Formula	Symmetry	Case	experimental value	Functional	Remark	Result
Ga4TeSe2S	P3m1	-	-	PBE+D3(BJ)	-	ΔHf -0.50 eV/atom
BaMoO3	C2/m	on the lattice of BaBiO3	-	LAK	doubtful	magnetization M 0.18 μ_B/atom
W4Se5Te3	P3m1	-	-	PBE+D3(BJ)	-	unit cell dimension a 3.354 Å; c-axis lattice parameter 26.27 Å; calculated density 9.819 g/cm3; mean nearest-neighbour (NN) spacing 2.598 Å; minimum first-shell distance around Te 2.700 Å; d_max from Te to its first coordination shell 2.708 Å
tantalum monocarbide	P6_3/mmc	-	TaC (Fm-3m): volume = 11.04 Å³/atom (diffraction)	DFT-PBEsol	-	average volume per atom 12.9 Å³ per atom
IrCu5Al6	Pmmm	-	-	DFT-PBE	-	DOS near EF (about ±0.4 eV) 0.231 states/eV per atom
PbBi2SnO6	R3	-	-	MACE-MPA-0 (machine-learned potential)	-	ΔHf -1.42 eV/atom
Al2TeSe	-	nanosheet, on the lattice of Ga2TeSe	-	DFT (LDA)	-	calculated energy gap 1.77 eV
CsCl-type NiGa	-	-	a = 2.88 Å (CsCl type)	DFT-PBE	-	calculated density 8.582 g/cm3; mean nearest-neighbour (NN) spacing 2.527 Å; unit cell dimension a 2.918 Å; avg. NN distance at the Ga site (8 neighbors) 2.527 Å